Simulation summary

## anatase-type stannic oxide (space group I4_1/amd), ε_biax = +1.2% in the (001) plane
r²SCAN results
remark: without LO-TO splitting
top optical phonon: 717 cm-1
measured: unstrained SnO2 (rutile, P42/mnm): highest zone-centre phonon = 782 cm⁻¹ (single crystal, B2g, Raman active)

## ordered Sn0.5Ge0.5O2 (space group Cmmm), ε_biax = -1.5% in the (010) plane
rigid-ion Morse (force field) results
remark: without LO-TO splitting
top optical phonon: 951 cm-1

## hcp rhodium metal, +2.4% uniaxial deformation along [11-20], cell otherwise fixed
PET-OMat-S (machine-learned potential) results
remark: without LO-TO splitting
top optical phonon: 234 cm-1

## Pb6SeTe5 (space group C2/m)
GFN1-xTB (tight binding) results
remark: without LO-TO splitting
top optical phonon: 175 cm-1

## wurtzite InAs (space group P63mc), -4.5% biaxial strain in the (0001) plane
r2SCAN+D4 results
remark: without LO-TO splitting
top optical phonon: 232 cm-1
measured: InAs (P63mc): highest zone-centre phonon = 217.2 cm⁻¹ (nanostructure, 78 K, Raman scattering)

## PbAl2 intermetallic (space group Immm)
PET-MAD-S 1.6 (machine-learned potential) results
remark: without LO-TO splitting
top optical phonon: 304 cm-1

## ordered InTe0.5Se0.5, nanosheet, both in-plane lattice constants changed by +2%
GGA-PBE results
remark: without LO-TO splitting
top optical phonon: 194 cm-1

## HfZrNO (space group R3m)
MACE-MPA-0 (machine-learned potential) results
remark: without LO-TO splitting
top optical phonon: 502 cm-1